Calculated properties

RuCoAl₂ intermetallic (space group No. 225) by DFT-PBE → volume 12.7 Å³ per atom
β′-AuZn, under an applied pressure of 4 GPa by DFT-PBE → volume 15.6 Å³ per atom [experiment: AuZn (Pm-3m) at ambient pressure: volume 16.23 Å³/atom (diffraction)]
SnSi₃Ge₄ (space group No. 38), (010) in-plane biaxial strain of -3% by DFT (LDA) → volume 21.9 Å³ per atom
CdZnO₂ (cadmium zinc oxide) (space group No. 156), +1.5% [0001] uniaxial strain by PET-OMat-S (machine-learned potential) → volume 14.7 Å³ per atom
Li8HfO6 (space group R-3) by DFT-PBE → volume 9.0 Å³ per atom
Li₂Fe₃SbO₈ (space group No. 9) by PBE+U → volume 10.8 Å³ per atom
CuPt-ordered GaAlAs₂ (space group No. 160), +1.5% [11̄00] uniaxial strain by PET-OMat-S (machine-learned potential) → volume 23.9 Å³ per atom
GeSi₇ (space group No. 25) by Tersoff (force field) → volume 20.3 Å³ per atom
Pt₄Bi₇Sb (platinum bismuth antimonide) (space group No. 146), (0001) in-plane biaxial strain of -1.6% by PET-OMat-S (machine-learned potential) → volume 25.9 Å³ per atom
Ba₂PtAuAs₂ (barium platinum gold arsenide) (space group No. 187) by DFT-r2SCAN → volume 26.8 Å³ per atom
HfZrCl8 (space group P2) by PBE+D3(BJ) → volume 27.7 Å³ per atom
wurtzite ZnO (space group P63mc), -2% uniaxial strain along [1-100] by DFT (LDA) → volume 11.3 Å³ per atom [experiment: unstrained ZnO (P63mc): volume 11.90 Å³/atom (298 K, diffraction)]
OsBC (space group No. 187) by DFT-PBE → volume 9.4 Å³ per atom
SnGe₃O₈ (space group No. 65), +2.4% [010] uniaxial strain by DFT-PBEsol → volume 10.3 Å³ per atom
Pt2Mo-type VNi₂, -1% [100] uniaxial strain by DFT-PBEsol → volume 10.9 Å³ per atom [experiment: unstrained VNi2 (Immm): volume 11.57 Å³/atom (diffraction)]
ScSbO₃ (space group No. 148) by DFT-PBEsol → volume 13.2 Å³ per atom
antiferrodistortive strontium titanate, (001) in-plane biaxial strain of -1% by AM05+U → volume 11.9 Å³ per atom [experiment: unstrained SrTiO3 (I4/mcm): volume 11.84 Å³/atom (diffraction)]
LuScO₂Br₂ (space group No. 99), (001) in-plane biaxial strain of -1.2% by PBE+D3(BJ) → volume 18.3 Å³ per atom
Ga₃AlAs₃Sb (space group No. 8), +0.8% [001] uniaxial strain by GFN1-xTB (tight binding) → volume 24.6 Å³ per atom
Sc2GaN3 (space group P3m1), P3m1 order with 17% unlike pairs by DFT-r2SCAN → volume 13.4 Å³ per atom
SrLi (space group Pm-3m) by PBE+D3(BJ) → volume 36.0 Å³ per atom
nickel tantalate (NiTa₂O₆) (space group No. 2) by DFT-PBEsol → volume 12.2 Å³ per atom [experiment: NiTa2O6 (P42/mnm): volume 11.33 Å³/atom (diffraction)]
Bi₂Sb₂Se₃Te₃ (space group No. 160), +2% [11̄00] uniaxial strain by PBE+D3(BJ) → volume 30.0 Å³ per atom
PbReSe₄ (lead rhenium selenide) (space group No. 156), under an applied pressure of 0.5 GPa by rev-vdW-DF2 → volume 23.4 Å³ per atom